Calculations on Cu2InScO4 (No. 164) with MACE-MPA-0 (machine-learned potential) yield a shear modulus (Hill average) of 36.16 GPa, a Young's modulus (Hill average) of 98.80 GPa, an elastic constant C11 of 175.5 GPa, an elastic constant C12 of 71.13 GPa, an elastic constant C13 of 86.02 GPa and an elastic constant C33 of 316.2 GPa.
Calculations on W2MoN3 (No. 187) with MACE-MPA-0 (machine-learned potential) yield a bulk modulus of 461 GPa.
Calculations on ScInAl2N4 (No. 82) (-1% biaxial strain parallel to (001)) with DFT-PBE yield a lattice constant a of 4.679 Å, a lattice constant c of 9.270 Å, a density of 4.415 g/cm³, a mean distance to the nearest neighbour of 1.968 Å, a shortest distance from In to its first shell of neighbours of 2.178 Å and a longest distance from In to its first shell of neighbours of 2.178 Å.
With optB88-vdW, we obtain for ScGaGeSiO7 (No. 1) (-1% biaxial strain parallel to (001)) (remark: doubtful) a hole mass (harmonic mean over directions) of 2.086 m_e.
Calculations on Ge6STe5 (P1) (+1.5% biaxial strain in the (001) plane, other dimensions held) with DFT-PBEsol yield a mean distance to the nearest neighbour of 2.712 Å, a shortest distance from Ge to its first shell of neighbours of 2.502 Å and a longest distance from Ge to its first shell of neighbours of 3.272 Å.
With SCAN, we obtain for MnFe4 (No. 139) (-2% biaxial strain parallel to (001)) a density of states within about 0.2 eV of the Fermi level of 1.099 states/eV per atom, a spin polarisation near the Fermi level of -8.23 % and a largest spin moment on one atom of 2.571 μB.
Calculations on Zr3Nb3CN5 (No. 8) (at the lattice parameters of Ta3Nb3CN5) with DFT-r2SCAN yield a density of states within about 0.4 eV of the Fermi level of 0.333 states/eV per atom.
With SCAN, we obtain for ordered AlAs0.25Sb0.75 (No. 121) (+2.4% biaxial (001) strain at constant perpendicular cell length) a mean electron effective mass of 0.15 m_e.
When unstrained BaMn2Sb2 (tetragonal ThCr2Si2-type, I4/mmm) is measured, the ordered moment is 3.83 μB (single crystal, for Mn, 6 K, single-crystal neutron diffraction). With DFT-r2SCAN, we obtain for BaMn2Sb2 (No. 139) (ε_[110] = +2.4%, uniaxial) (remark: not the ground state) a density of states within about 0.2 eV of the Fermi level of 0.678 states/eV per atom, a spin polarisation near the Fermi level of -35.65 % and a largest spin moment on one atom of 3.893 μB.
Calculations on ordered Rb0.5Li0.5F (No. 15) (+2% [100] uniaxial strain, lateral dimensions fixed) with DFT-PBEsol yield an energy relative to the unstrained cell of 1.168 meV/atom and a uniaxial stress, positive in tension of 1.196 GPa.
As measured, Ge (diamond, Fd-3m) has a bulk modulus of 75 GPa (single crystal, adiabatic). With GFN1-xTB (tight binding), we obtain for R8 Ge (R-3) a bulk modulus of 60 GPa.
With DFT-PBE, we obtain for ordered InP0.8As0.2 (No. 44) a density of 4.745 g/cm³, a mean distance to the nearest neighbour of 2.589 Å, a lattice constant a of 4.247 Å, a lattice constant b of 21.23 Å, a lattice constant c of 5.999 Å and a mean distance from the In site to its 4 nearest neighbours of 2.600 Å.